Simulation summary

According to GGA-PBEsol, WMo (P4/nmm) (remark: without LO-TO splitting) has a maximum zone-center phonon frequency (no LO-TO splitting) of 230 1/cm.

In the lab, KN3 (I4/mcm) shows a volume of 16.62 Å³/atom (diffraction). At the AM05 level, KN3 (R-3m) shows a volume of 21.1 Å³ per atom.

Measurements on PbF2 (Fm-3m) find a volume of 18.02 Å³/atom (diffraction). At the PET-OMAD-S (machine-learned potential) level, PbF2 (Fm-3m) shows a volume of 17.1 Å³ per atom.

At the GGA-PBEsol level, TlSbO$_3$ (R$\bar{3}$) shows a calculated E$_g$ of 2.39 eV.

At the GGA-PBEsol level, LiCoSe2 (R-3m) shows a calculated direct band gap of 0.587 eV.

According to GGA-PBE, TaMoC2 (P-3m1) (remark: without LO-TO splitting) has a maximum zone-center phonon frequency (no LO-TO splitting) of 641 1/cm.

At the r²SCAN level, ZrSiC$_2$ (P3m1) ((0001) biaxial strain, ε$_∥$ = -4.5%, ε$_⊥$ = 0) shows an average nearest-neighbor distance of 1.907 angstrom, a min. Si–1NN distance of 1.823 angstrom and a d$_{max}$ from Si to its first coordination shell of 1.928 angstrom.

According to GGA-PBEsol, InScN2 (P3m1) has a m$_e$* of 0.20 m_e.